W3MoSe3Te5 [Pm] by r2SCAN+D3(BJ) -> DOS within ~0.4 eV of EF 0.222 states/eV per atom
MnFeP2Se6, ultrathin sheet by HSE06 -> largest single-site spin moment (m_max) 4.390 μB
titanium monoaluminide [P-6m2], -3% (0001) biaxial strain, out-of-plane dimension fixed by EAM (force field) -> lowest optical-branch frequency at the BZ center (negative for an imaginary mode) 115.4 cm⁻¹
anti-CdCl2-type dicesium oxide by revPBE+D3(BJ) -> volume 33.9 Å3/atom [measured: volume 33.10 Å³/atom (diffraction)]
AlFe3O6 [R3] by PBEsol -> volume 9.4 Å3/atom
cubic Laves phase ZrV2, biaxial ε∥ = +1%, (110) plane by PBEsol -> DOS within ~0.2 eV of EF 1.871 states/eV per atom, total energy per atom referenced to zero strain 0.754 meV per atom, direction-averaged in-plane stress σip (positive for tension) 0.632 GPa
MgCd2ZnO4 [P3m1] by SevenNet-l3i5 (machine-learned potential) -> lowest optical-branch frequency at the BZ center (negative for an imaginary mode) 41.17 cm⁻¹
SnGeSi4 [Imm2], biaxial ε∥ = +0.5%, (001) plane by GFN1-xTB (tight binding) -> volume 24.0 Å3/atom
Ce2Cl3Br3 [Pm], -3.6% uniaxial strain along [010] by PBE -> volume 29.4 Å3/atom
PdFe [R-3m] by r2SCAN -> theoretical band gap 0.00 eV
SiSn [P63mc] by PET-OMat-S (machine-learned potential) -> volume 28.0 Å3/atom
Janus SnSSe, P3m1 ordering, 50% unlike pairs by HSE06@PBE -> theoretical band gap 1.60 eV [measured: SnSSe (alloy, P-3m1): band gap 1.59 eV (nanostructure, diffuse reflectance)]
beryllium telluride [Fm-3m] by GFN1-xTB (tight binding) -> energy difference ΔE with respect to the zincblende phase 719.2 meV per atom
CoGa3 [P42/mnm], -0.5% uniaxial deformation along [001] by PBEsol -> total energy per atom referenced to zero strain 0.218 meV per atom, stress along the uniaxial loading direction (positive for tension) -0.608 GPa
MnPtNi6 [Fm-3m], biaxial ε∥ = +1.2%, (111) plane by SevenNet-0 (machine-learned potential) -> total energy per atom referenced to zero strain 3.116 meV per atom, direction-averaged in-plane stress σip (positive for tension) 3.510 GPa
cubic BaZrO3 [Pm-3m], +2.4% biaxial strain in the (110) plane by PBE -> theoretical direct gap Eg,dir 3.103 eV [measured: unstrained BaZrO3 (cubic perovskite, Pm-3m): smallest direct gap 4.86 eV (UV-visible transmittance)]
InCuO [C2/c], 5 GPa by r2SCAN -> maximum first-shell bond length around oxygen 1.825 Å, volumetric strain -8.971 %
IrCo [R-3m], +1.2% uniaxial deformation along [11-20] by LDA -> c 12.30 Å, crystallographic density Dx 17.08 g/cc, mean NN distance 2.547 Å, shortest Ir–X distance (X in the first shell) 2.547 Å, maximum first-shell bond length around iridium 2.643 Å, mean transverse normal strain -0.288 %
InAlAsSb [P3m1] by LDA -> volume 27.9 Å3/atom
tetragonal perovskite barium metatitanate by HSEsol -> theoretical band gap 3.23 eV [measured: band gap 3.1 eV (undoped, approximate)]
GeSiO4 [P21], +3% uniaxial deformation along [100] by PBEsol -> maximum first-shell bond length around oxygen 1.755 Å, mean transverse normal strain -0.085 %
Sn2HfS6 [P-3m1] by r2SCAN+D3(BJ) -> reciprocal of the direction-averaged inverse hole effective mass 1.056 m0
B3 zinc monoxide by PBEsol -> a 4.550 Å, crystallographic density Dx 5.737 g/cc, mean NN distance 1.970 Å [measured: a = 4.463 Å (zinc blende); ZnO (zincite, P63mc): density 5.68 g/cm³ (from specific gravity)]
Al4PSbAs2 [I-4], biaxial ε∥ = +0.8%, (001) plane by PBEsol (remark: doubtful) -> static dielectric constant κ 12.1
CoPdGe2 [P21] by LDA (VWN) -> DOS within ~0.2 eV of EF 0.509 states/eV per atom
K2LiBiCl6 [P4/mmm] by r2SCAN -> CBM effective mass 0.22 m0
CdMg3S4 [P4mm] by rev-vdW-DF2 -> volume 26.2 Å3/atom
GaAl2Sb3 [I-4m2] by r2SCAN -> CBM effective mass 0.12 m0
Ti2CuZnSi4 [P-4m2], biaxial ε∥ = +2.4%, (110) plane by PBEsol -> a 3.593 Å, c 8.750 Å, crystallographic density Dx 4.956 g/cc, mean NN distance 2.521 Å, shortest Cu–X distance (X in the first shell) 2.499 Å, maximum first-shell bond length around copper 2.582 Å
rock-salt ZnTe [Fm-3m] by LDA -> c44 21.06 GPa, Poisson's ratio (Hill) 0.325, isotropic aggregate VP 3.842 km s⁻¹, aggregate shear-wave velocity VS 1.955 km s⁻¹, θD^el 231.6 K [measured: ZnTe (F-43m): Poisson's ratio 0.31, longitudinal speed of sound 3.8 km/s (298 K), Debye temperature 225 K (from low-temperature elastic constants, on a single crystal)]
GaAl7P8 [Pm], uniaxial strain ∥ [010]: +2%, transverse dimensions constant by HSE06 -> theoretical direct gap Eg,dir 2.385 eV
OI-hafnium(IV) oxide, biaxial ε∥ = +0.8%, (100) plane by PBEsol -> maximum first-shell bond length around oxygen 2.213 Å, (100) out-of-plane strain -0.714 %